DFT results

With DFT (LDA), we obtain for LiZrRuAs (F4̄3m) a volume of 14.3 Å³ per atom.
Calculations on CsHgInI₆ (P312) with r2SCAN+D4 yield a lowest optical phonon at the zone centre (negative if imaginary) of 22.73 cm⁻¹, a mean electronic relative permittivity of 3.887 and a long-wavelength refractive index (mean over directions) of 1.972.
With hybrid DFT (HSE06), we obtain for CdNiC₂O₆ (R3̄) (+2% biaxial strain in the (0001) plane) a net magnetic moment of 0.20 μB per atom.
With DFT (r2SCAN), we obtain for Ga₂Al₂N₃P (P3m1) (+0.8% biaxial strain in the (0001) plane) a volume of 12.9 Å³ per atom.
With DFT (r2SCAN), we obtain for In₂S₃ (C2/m) (on the lattice of Sc2S3) a mean distance to the nearest neighbour of 2.553 Å and a mean distance from the In site to its 6 nearest neighbours of 2.596 Å.
Calculations on SiTe (Cmc2₁) with RPA@r2SCAN yield a formation energy of -0.04 eV per atom.
With DFT-PBEsol, we obtain for Eu₂FeH₆ (Fm3̄m) (+1% biaxial strain in the (001) plane) a volume of 10.2 Å³ per atom.
With PET-OMAD-S (machine-learned potential), we obtain for Sc2Zn (I4/mmm) a bulk modulus of 64 GPa.
Calculations on BaVNiP₂ (I4̄m2) (+1.6% biaxial strain in the (110) plane) with SevenNet-0 (machine-learned potential) yield an energy relative to the unstrained cell of 4.205 meV/atom and a mean in-plane stress, positive in tension of 2.104 GPa.
With GW (G0W0 from r2SCAN), we obtain for CsLiMnTe₂ (I4̄m2) (+1.6% biaxial strain in the (001) plane) (remark: not the ground state) a computed band gap of 2.89 eV.
Calculations on LaYPt₂ (Amm2) with HISS yield a lowest optical phonon at the zone centre (negative if imaginary) of 68.65 cm⁻¹.
Calculations on Mo₄RhPt₃ (Amm2) with r2SCAN+SOC yield a volume of 14.9 Å³ per atom.
With AM05, we obtain for alpha-GeTe (R3m) a volume of 26.4 Å³ per atom. Experimentally, GeTe (Fm-3m) has a volume of 27.16 Å³/atom (diffraction).
Calculations on TiV2S4Se2 (P-3m1) with LDA (VWN) yield a computed band gap of 0.00 eV.
Calculations on MoWSe3Te (P3m1) with r2SCAN+D3(BJ) yield a formation energy of -0.55 eV per atom.
With r2SCAN+SOC, we obtain for Zr₃RhIn₃Ge₂ (P6̄2m) (remark: doubtful: it includes the strain energy of another functional's geometry) a formation energy of -0.51 eV per atom.